Cs2PtTeO6 [P-3m1] was studied in revTPSS, where its mean atomic volume equals 19.8 Å3/atom. Within PET-OMat-S (machine-learned potential), Zn2Ge2PAs3 [P1] (P1 order) is found to have a mean atomic volume of 22.9 Å3/atom. Hf2VWC4 [C2/m] was studied in r2SCAN, where its mean atomic volume equals 11.0 Å3/atom. Within CHGNet 0.3.0 (machine-learned potential), U4Ir4TlIn [P4/m] (+2.25% biaxial strain in the (001) plane) is found to have a mean atomic volume of 21.4 Å3/atom. RaPtCl6 [R-3m] (+0.75% biaxial strain in the (0001) plane) was studied in HSE06, where its mean atomic volume equals 28.0 Å3/atom. Measurements on C8H12N4 (P-1) find a volume of 9.86 Å³/atom (183 K, diffraction). Within r2SCAN+rVV10, C8H12N4 [P-1] is found to have a mean atomic volume of 9.2 Å3/atom. Ti2CoRuSi2 [R3m] was studied in OFR2, where its mean atomic volume equals 15.3 Å3/atom. Sr2PtAl [R3m] was studied in r2SCAN, where its mean atomic volume equals 34.1 Å3/atom. In experiments on unstrained Ag2PdO2 (Immm), the volume is 13.56 Å³/atom (diffraction). Ag2PdO2 [Immm] (+1% biaxial strain in the (010) plane) was studied in r2SCAN, where its mean atomic volume equals 13.8 Å3/atom. Within PBEsol, YLuMg2P2O2 [P2/m] is found to have a mean atomic volume of 17.0 Å3/atom. Within PBEsol, Co4PtPd3 [R3m] is found to have a mean atomic volume of 12.8 Å3/atom. In the lab, unstrained Ni3Se4 (C2/m) shows a volume of 16.79 Å³/atom (diffraction). Within r2SCAN, Ni3Se4 [Fd-3m] (+1% biaxial strain in the (001) plane) is found to have a mean atomic volume of 17.6 Å3/atom. Within r2SCAN+rVV10, Sn4Zn4Te3Se5 [Cmm2] (Cmm2 order with 42% unlike pairs) is found to have a mean atomic volume of 28.3 Å3/atom. As measured, unstrained C6H18AlCl3N2 (Pnma) has a volume of 10.38 Å³/atom (203 K, diffraction). Within r2SCAN+D4, C6H18AlCl3N2 [Pnma] (+1% uniaxial strain along [100]) is found to have a mean atomic volume of 10.0 Å3/atom. Within SG4, RuCoNi2Al6 [P3m1] is found to have a mean atomic volume of 13.9 Å3/atom. Y2SiCrO8 [I-4] (at 4 GPa) was studied in PET-MAD-S 1.6 (machine-learned potential), where its mean atomic volume equals 11.1 Å3/atom. tetragonal CHN [I4mm] (at 2 GPa) was studied in r2SCAN+D3(BJ), where its mean atomic volume equals 10.9 Å3/atom. Within r2SCAN, Y6ScInN8 [P2/m] (-0.8% uniaxial strain along [100]) is found to have a mean atomic volume of 13.9 Å3/atom. TiNi2Si6 [Immm] (-2% biaxial strain in the (010) plane) was studied in r2SCAN, where its mean atomic volume equals 13.7 Å3/atom. VRuCoGa [F-43m] was studied in SevenNet-l3i5 (machine-learned potential), where its mean atomic volume equals 12.9 Å3/atom. Within PBEsol, Pd3Au2Ga2 [C2/m] is found to have a mean atomic volume of 15.6 Å3/atom. Zr3Nb2Se10 [C2/m] was studied in rev-vdW-DF2, where its mean atomic volume equals 23.5 Å3/atom. MgHgPb2As4 [I-4] was studied in PBEsol, where its mean atomic volume equals 29.4 Å3/atom. AuAgCl5 [C2/m] was studied in vdW-DF-cx (remark: doubtful: it relaxed to a cell whose proportions differ from the given one's by over 8%), where its mean atomic volume equals 26.7 Å3/atom. fcc Ar [Fm-3m] (at 3 GPa) was studied in HSE06+D3, where its mean atomic volume equals 28.7 Å3/atom. TaNb4Ru5 [P2/m] (at 2.5 GPa) was studied in r2SCAN, where its mean atomic volume equals 15.6 Å3/atom. In the lab, C10H4Cl2N2S (P-1) at ambient pressure shows a volume of 13.25 Å³/atom (299 K, diffraction). Within PET-MAD-S 1.6+D3(BJ) (machine-learned potential), C10H4Cl2N2S [P-1] (at 6 GPa) is found to have a mean atomic volume of 10.0 Å3/atom. Within HSE06, FeSnPb [Ima2] (remark: doubtful) is found to have a mean atomic volume of 21.9 Å3/atom. Experiment gives GdVO4 (I41/amd) a volume of 13.86 Å³/atom (293 K, diffraction). zircon GdVO4 was studied in MACE-MPA-0+D3(BJ) (machine-learned potential), where its mean atomic volume equals 14.0 Å3/atom. YZnGa [P-6m2] was studied in BEEF-vdW, where its mean atomic volume equals 20.5 Å3/atom. Na2La2SbCl5 [I4/mmm] was studied in PET-OMat-S+D3(BJ) (machine-learned potential), where its mean atomic volume equals 33.4 Å3/atom. Mn13Co2 [C2/m] was studied in PBEsol (remark: doubtful), where its mean atomic volume equals 10.5 Å3/atom.